{"formula": "KHS", "sg": "R3m", "xc": "LDA", "computed width of the largest electronic gap close to E_F [eV]": 2.989, "computed ε(lowest unoccupied) − ε(highest occupied) [eV]": 2.989}
{"formula": "orthorhombic Al₂CaSe₄", "sg": "Cccm, #66", "case": "In dopant on an Al site (In_Al), substitution level 1/12", "xc": "HSE06", "computed width of the largest electronic gap close to E_F [eV]": 3.573, "computed ε(lowest unoccupied) − ε(highest occupied) [eV]": 3.573}
{"formula": "triclinic TeSe₃O", "sg": "P1, #1", "case": "As dopant on a Se site (As_Se) (site 4 of 6), substitution level 1/18", "xc": "r²SCAN", "computed width of the largest electronic gap close to E_F [eV]": 1.296, "computed ε(lowest unoccupied) − ε(highest occupied) [eV]": 0.000}
{"formula": "ilmenite-type ZnSiO₃", "case": "Na dopant on a Zn site (Na_Zn), substitution level 1/8", "xc": "HSE06", "computed width of the largest electronic gap close to E_F [eV]": 5.785, "computed ε(lowest unoccupied) − ε(highest occupied) [eV]": 0.104, "net μ_spin per cell [μ_B]": 1, "highest spin magnetic moment among all atomic sites [μ_B]": 0.118}
{"formula": "cubic CaSiO₃ perovskite", "sg": "Pm-3m, #221", "xc": "rev-vdW-DF2", "computed width of the largest electronic gap close to E_F [eV]": 3.840, "computed ε(lowest unoccupied) − ε(highest occupied) [eV]": 3.840}
{"formula": "SrPdBi2O6", "sg": "R3", "case": "Ag substituting for Pd, 1 in 4", "xc": "HSE06", "computed width of the largest electronic gap close to E_F [eV]": 0.668}
{"formula": "rhombohedral MoCo₂Si₃", "sg": "R3m, #160", "xc": "HSE06", "computed width of the largest electronic gap close to E_F [eV]": 0.693, "computed ε(lowest unoccupied) − ε(highest occupied) [eV]": 0.693}
{"formula": "In2AlAs3", "sg": "P21", "xc": "r²SCAN+rVV10", "computed width of the largest electronic gap close to E_F [eV]": 0.806, "computed ε(lowest unoccupied) − ε(highest occupied) [eV]": 0.806}
{"formula": "1T-TiS₂", "sg": "P-3m1, #164", "case": "Si dopant on a S site (Si_S), substitution level 1/18", "xc": "HSE06", "computed width of the largest electronic gap close to E_F [eV]": 0.421, "computed ε(lowest unoccupied) − ε(highest occupied) [eV]": 0.000, "experimental value": "undoped TiS2 (P-3m1): band gap = 0.2 eV (approximate, degenerate semiconductor)"}
{"formula": "tetragonal AgRbI₂", "sg": "I-4m2, #119", "case": "Cl dopant on an I site (Cl_I), substitution level 1/18", "xc": "r²SCAN+D3(BJ)", "computed width of the largest electronic gap close to E_F [eV]": 2.804, "computed ε(lowest unoccupied) − ε(highest occupied) [eV]": 2.804}
{"formula": "InAlN2", "sg": "Pmn21", "xc": "DD-RSH-CAM", "computed width of the largest electronic gap close to E_F [eV]": 2.604, "computed ε(lowest unoccupied) − ε(highest occupied) [eV]": 2.604, "experimental value": "Al0.5In0.5N (alloy, wurtzite, P63mc): optical gap = 2.56 eV (film, sputtered on sapphire, degenerate n-type 10^20-10^21 cm-3, Burstein-Moss shifted)"}
{"formula": "β-GaAgO₂", "xc": "HISS", "computed width of the largest electronic gap close to E_F [eV]": 2.788, "computed ε(lowest unoccupied) − ε(highest occupied) [eV]": 2.788, "experimental value": "band gap = 2.1 eV (β)"}
{"formula": "CdI2-type SiS2", "sg": "P-3m1", "case": "Se substituting for S, 1 in 36", "xc": "HSE12", "computed width of the largest electronic gap close to E_F [eV]": 2.365, "computed ε(lowest unoccupied) − ε(highest occupied) [eV]": 2.365}
{"formula": "In3Ga5P8", "sg": "Cm", "case": "Cd substituting for Ga (site 2 of 5), 1 in 15", "xc": "HSE06", "computed width of the largest electronic gap close to E_F [eV]": 1.535, "computed ε(lowest unoccupied) − ε(highest occupied) [eV]": 0.000}
{"formula": "orthorhombic Sn₂MgO₃", "sg": "Pmmn, #59", "case": "neutral Mg self-interstitial (Mgᵢ), 24 atoms per supercell", "xc": "DD-r²SCANH", "computed width of the largest electronic gap close to E_F [eV]": 1.728, "computed ε(lowest unoccupied) − ε(highest occupied) [eV]": 1.728}
{"formula": "orthorhombic Zn₈S₅Se₃", "sg": "Pmm2, #25", "case": "neutral Se antisite on the S site (Se_S) (site 3 of 3), 32 atoms per supercell", "xc": "HSE12s", "computed width of the largest electronic gap close to E_F [eV]": 2.709, "computed ε(lowest unoccupied) − ε(highest occupied) [eV]": 2.709}
{"formula": "monoclinic Ag₂KRb₃Sb₂", "sg": "Pm, #6", "case": "Na dopant on a K site (Na_K), substitution level 1/4", "xc": "optB88-vdW", "computed width of the largest electronic gap close to E_F [eV]": 1.125, "computed ε(lowest unoccupied) − ε(highest occupied) [eV]": 1.125}
{"formula": "tetragonal GaCd₂LiSe₄", "sg": "I-4, #82", "xc": "r²SCAN", "computed width of the largest electronic gap close to E_F [eV]": 1.773, "computed ε(lowest unoccupied) − ε(highest occupied) [eV]": 1.773}
{"formula": "orthorhombic PbRb₂Te₂", "sg": "Ibam, #72", "xc": "DD-PBE0", "computed width of the largest electronic gap close to E_F [eV]": 2.334, "computed ε(lowest unoccupied) − ε(highest occupied) [eV]": 2.334}
{"formula": "monoclinic In₂Ge₂O₇", "case": "C dopant on an O site (C_O) (site 2 of 3), x_C = 14.3%", "xc": "GGA-PBEsol", "computed width of the largest electronic gap close to E_F [eV]": 0.911, "computed ε(lowest unoccupied) − ε(highest occupied) [eV]": 0.911, "experimental value": "undoped In2Ge2O7 (C2/m): band gap = 4.43 eV"}
{"formula": "tetragonal Na₂K₂SSe", "sg": "P4mm, #99", "case": "Te dopant on a S site (Te_S), substitution level 1/4", "xc": "HSE06", "computed width of the largest electronic gap close to E_F [eV]": 3.042, "computed ε(lowest unoccupied) − ε(highest occupied) [eV]": 3.042}
{"formula": "MnHgC4N4Se4", "sg": "P1", "case": "P substituting for Se, 1 in 8", "xc": "GGA-PBEsol", "remark": "doubtful: it relaxed to a cell whose proportions differ from the given one's by over 8%", "computed width of the largest electronic gap close to E_F [eV]": 0.956, "computed ε(lowest unoccupied) − ε(highest occupied) [eV]": 0.328}
{"formula": "chalcopyrite AgAlSe2", "sg": "I-42d", "case": "Re substituting for Al, 1 in 8", "xc": "DD-RSH-CAM", "remark": "doubtful", "computed width of the largest electronic gap close to E_F [eV]": 1.738, "experimental value": "undoped AgAlSe2 (I-42d): band gap = 2.55 eV"}
{"formula": "AgCd2GaS4", "sg": "Pmn21", "case": "Pb substituting for Ga, 1 in 4", "xc": "GGA-PBEsol", "computed width of the largest electronic gap close to E_F [eV]": 0.580, "computed ε(lowest unoccupied) − ε(highest occupied) [eV]": 0.000, "experimental value": "undoped AgCd2GaS4 (orthorhombic, Pmn21): optical gap = 2.15 eV (300 K)"}
{"formula": "YMn3Al4O12", "sg": "Im-3", "case": "Cd substituting for Mn, 1 in 6", "xc": "r²SCAN", "remark": "not the ground state; doubtful: the moment doesn't fit the electron count, so bands are partly filled on this k-mesh", "computed width of the largest electronic gap close to E_F [eV]": 1.955, "computed ε(lowest unoccupied) − ε(highest occupied) [eV]": 0.000}
{"formula": "triclinic ScSb₃Se₄Te₂", "sg": "P1, #1", "case": "neutral Sb monovacancy (V_Sb) (site 3 of 3), 30 atoms per supercell", "xc": "DD-r²SCANH", "computed width of the largest electronic gap close to E_F [eV]": 0.982, "net μ_spin per cell [μ_B]": 1, "highest spin magnetic moment among all atomic sites [μ_B]": 0.232}
{"formula": "CsAuTe2Se", "sg": "C2/c", "case": "Pd substituting for Au, 1 in 6", "xc": "HSE06", "computed width of the largest electronic gap close to E_F [eV]": 0.504, "computed ε(lowest unoccupied) − ε(highest occupied) [eV]": 0.000}
{"formula": "SnP2O6F2", "sg": "P-3", "case": "Si substituting for P, 1 in 6", "xc": "HSE06+D3(BJ)", "computed width of the largest electronic gap close to E_F [eV]": 5.070, "computed ε(lowest unoccupied) − ε(highest occupied) [eV]": 1.383, "net μ_spin per cell [μ_B]": 1, "highest spin magnetic moment among all atomic sites [μ_B]": 0.288}
{"formula": "monoclinic AlIn₃As₄", "sg": "Cm, #8", "xc": "DSH", "computed width of the largest electronic gap close to E_F [eV]": 0.936, "computed ε(lowest unoccupied) − ε(highest occupied) [eV]": 0.936}
{"formula": "monoclinic Ti₃HfMg₂O₁₀", "sg": "Cm, #8", "case": "vanadium dopant on a Ti site (site 3 of 3), x_V = 11.1%", "xc": "r²SCAN", "remark": "doubtful", "computed width of the largest electronic gap close to E_F [eV]": 1.875}
{"formula": "orthorhombic Pb₃SrTe₄", "sg": "Cmmm, #65", "case": "La dopant on a Sr site (La_Sr), substitution level 1/4", "xc": "HSE06", "computed width of the largest electronic gap close to E_F [eV]": 1.469, "computed ε(lowest unoccupied) − ε(highest occupied) [eV]": 0.000}
{"formula": "trigonal Cd₂OsC₆N₆", "sg": "P-31m, #162", "xc": "DD-r²SCANH", "computed width of the largest electronic gap close to E_F [eV]": 4.909, "computed ε(lowest unoccupied) − ε(highest occupied) [eV]": 4.909}